DFT results

Q: What does HSE06 give for Cs2SnCl4I2 in I4/mmm?
A: The volume is 38 Å³/atom.

Task: estimate the r²SCAN result for Sc3ZnO in P63/m.
Answer: volume 17 Å³/atom

Q: What does r²SCAN give for BaMgAl in I4/mmm (-2% uniaxial strain parallel to [110])?
A: The volume is 32 Å³/atom.

Task: estimate the PET-MAD-S 1.6 (machine-learned potential) result for Si3Ge2Sn in I-4m2 (-2.4% uniaxial strain parallel to [001]).
Answer: volume 23 Å³/atom

Task: estimate the PET-OMat-S (machine-learned potential) result for V2N (divanadium nitride) in Pnnm.
Answer: volume 11 Å³/atom

Task: estimate the r²SCAN result for InGaAl4P6 in P3m1.
Answer: volume 21 Å³/atom

Q: What does r2SCAN+rVV10 give for MoRh2 in P63/mmc?
A: The volume is 14 Å³/atom.

Q: What does r2SCAN+rVV10 give for Ca2MnO3 in Immm?
A: The volume is 13 Å³/atom.

Q: What does PET-OMat-S (machine-learned potential) give for ordered Sn0.25Si0.75 in C2/m?
A: The volume is 24 Å³/atom.

Q: What does PET-OMat-S (machine-learned potential) give for K2PtS2 in Cmc21?
A: The volume is 26 Å³/atom.
Experiment gives K2PtS2 (Immm) a volume of 23.82 Å³/atom (diffraction).

Task: estimate the GGA-PBEsol result for InAlN2 in P3m1.
Answer: volume 13 Å³/atom

Q: What does GGA-PBEsol give for SrBi2O6 in P-31m (9 GPa)?
A: The volume is 14 Å³/atom.
In experiments on SrBi2O6 (P-31m) at ambient pressure, the volume is 15.77 Å³/atom (diffraction).